First-principles data

| crystal | space group | system | functional | remark | result | measured |
|---|---|---|---|---|---|---|
| Ti2VSi2 | P4/mbm | - | LDA | - | density of states within about 0.4 eV of the Fermi level 0.650 states/eV per atom | - |
| MgPb2S3 | Immm | - | PBEsol | - | volume 23.1 Å³/atom | - |
| 2H-WS2 | P63/mmc | sheet, 3 layers | r2SCAN+rVV10 | - | calculated band gap 1.36 eV | WS2 (P63/mmc): optical gap 1.98 eV (nanostructure, 1 layer, room-temperature photoluminescence) |
| Ta5Nb3Ru | Imm2 | - | PET-OMat-S (machine-learned potential) | - | shear modulus (Hill average) 48.36 GPa; Young's modulus (Hill average) 134.1 GPa; highest zone-centre vibration of the computed cell 206.6 cm⁻¹; energy of mixing from Ta8Ru and Nb8Ru in the I4/mmm structure 1.351 meV/atom; Poisson's ratio (Hill average) 0.387; longitudinal speed of sound in a polycrystal 4.421 km/s | - |
| (110)-oriented Sc4ZrZn surface | P4/mmm | 9.1 Å thick film | r²SCAN | - | work function 3.11 eV | - |
| (10-11)-oriented Fe8Al3 surface | R-3m | 6.9 Å thick film | PBEsol+DMFT | - | calculated band gap 0.00 eV | - |
| (11-20)-oriented Tl3OAt surface | P63/mmc | 10.8 Å thick film | HSE06 | - | ionization energy 5.14 eV | - |
| MnFe6Al5 | - | (010)-cut slab, t_film ≈ 12 Å, surface ∥ parent {110}_cubic, outermost Al → Sn | r²SCAN | - | calculated band gap 0.00 eV | - |
| SrLa2Mg3Pd6Hg3 | F222 | - | AM05 | doubtful: it includes the strain energy of another functional's geometry | energy of mixing from SrMgPd2Hg and LaMgPd2Hg in the I-4m2 structure 4.858 meV/atom | - |
| (110)-oriented TiPdSi surface | Pnma | 6.4 Å thick film | HSE06 | doubtful: it includes the strain energy of another functional's geometry | surface energy 2.24 J/m2 | - |
| RuSn2 | I4/mcm | (100) surface, 15.9 Å film | MS-B86bl | doubtful: it includes the strain energy of another functional's geometry | surface energy 1.21 J/m2 | - |
| Ti4NiPt3Ge4 | P-43m | - | GW (G₀W₀@r2SCAN) | - | calculated band gap 1.09 eV | - |
| Mo3Si4 | I4/mmm | - | r²SCAN | - | lattice constant a 3.187 Å; lattice constant c 18.89 Å; density 6.924 g/cm³; mean distance to the nearest neighbour 2.578 Å; mean distance from Mo to its 10 nearest neighbours 2.668 Å | - |
| Sc5MnCu4 | P4/mmm | - | MACE-MPA-0 (machine-learned potential) | - | shear modulus (Hill average) 39.51 GPa; Young's modulus (Hill average) 98.93 GPa; elastic constant C11 114.5 GPa; elastic constant C12 43.95 GPa; elastic constant C13 42.88 GPa; elastic constant C33 110.4 GPa | - |
| Zr2Ta6Rh | Immm | - | PET-OMat-S (machine-learned potential) | - | shear modulus (Hill average) 30.59 GPa; Young's modulus (Hill average) 86.22 GPa; highest zone-centre vibration of the computed cell 176.8 cm⁻¹; energy of mixing from Zr8Rh and Ta8Rh in the I4/mmm structure 103.1 meV/atom; Poisson's ratio (Hill average) 0.409; longitudinal speed of sound in a polycrystal 3.829 km/s | - |
| Ba2AuCu | Amm2 | (010) surface, 9.1 Å film | PBEsol | doubtful | density of states within about 0.2 eV of the Fermi level 0.898 states/eV per atom | - |
| HfTi2SnS8 | P2/m | neutral S vacancy (next to 2 Sn and 1 Ti), 24-atom cell | rev-vdW-DF2 | - | density of states within about 0.4 eV of the Fermi level 0.214 states/eV per atom | - |
| Nb3V2C2N3 | P3m1 | neutral C vacancy (Vac_C) (next to 3 Nb and 3 V), supercell size: 40 atoms, reference: pure elements | r²SCAN | - | defect formation energy 1.42 eV | - |
| TiMo5Al2 | P-4m2 | - | r2SCAN+D3(BJ)-ATM | - | density of states within about 0.4 eV of the Fermi level 0.590 states/eV per atom | - |
| RbLiSnF6 | P312 | neutral F vacancy (VF), supercell size: 27 atoms, reference: pure elements | PBEsol | - | defect formation energy 4.58 eV | - |
| HfIn2 | Cmmm | - | r²SCAN | - | energy of formation -0.22 eV/atom | - |
| In2FeCo9N3 | P-3m1 | - | r²SCAN | - | volume 10.9 Å³/atom | - |
| TiClI2 | Cmcm | - | vdW-DF2 | doubtful: the moment doesn't fit the electron count, so bands are partly filled on this k-mesh | largest spin moment on one atom 0.547 μB | - |
| Nb2In5 | - | (100)-cut slab, approximately 10 Å thick, with Ga on the outermost In sites | HSE06 | - | calculated band gap 0.00 eV | - |